Measurements on Cu2HgI4 (P-42m) find a volume of 32.40 Å³/atom (diffraction). With DFT-LDA, we obtain for Cu2HgI4 (space group P-42m) a volume of 30.7 Å³ per atom.
Calculations on Cs2Sr2PBi (space group P4mm) (+3% biaxial strain in the (100) plane) with DFT (PBEsol) yield an energy relative to the unstrained cell of 8.438 meV/atom and a mean in-plane stress, positive in tension of 1.004 GPa.
Calculations on LaRhIn₂ (space group Cmcm, orthorhombic) with SevenNet-l3i5 (machine-learned potential) yield a formation energy of -0.67 eV per atom.
With DFT (PBEsol), we obtain for SrMg₅Te₆ (space group C2/m, monoclinic) a theoretical band gap of 0.92 eV.
Calculations on Ti₂TaW₅ (space group C2/m, monoclinic) with SG4 yield a density of states within about 0.2 eV of the Fermi level of 0.953 states/eV per atom.
With DFT (PBEsol), we obtain for K₂H₆GeO₆ (space group R3̄, rhombohedral) a bulk modulus of 42 GPa.
When LiInSe2 (Pna21) is measured, the Debye temperature is 265 K (calorimetric, adiabatic microcalorimetry from 2 K). Calculations on lithium indium diselenide (space group P4̄m2, tetragonal) with DFT (PBEsol) yield an elastic Debye temperature of 197.4 K.
With PBEsol+DMFT, we obtain for TiOsIrIn (space group F4̄3m, cubic) a largest lasting moment of a d shell in the paramagnet of 0.057 μB, a largest instantaneous moment of a d shell of 1.496 μB and a mass enhancement of the quasiparticles of 1.037.